Computed values

Q: What does PBEsol give for SnCdPb$_2$Te$_4$ in No. 99?
A: The V/N is 31 Å³/atom.

Task: estimate the PBEsol result for LiAsSe$_2$ in No. 160.
Answer: V/N 21 Å³/atom
In experiments on LiAsSe2 (Cc), the volume is 21.74 Å³/atom (100 K, diffraction).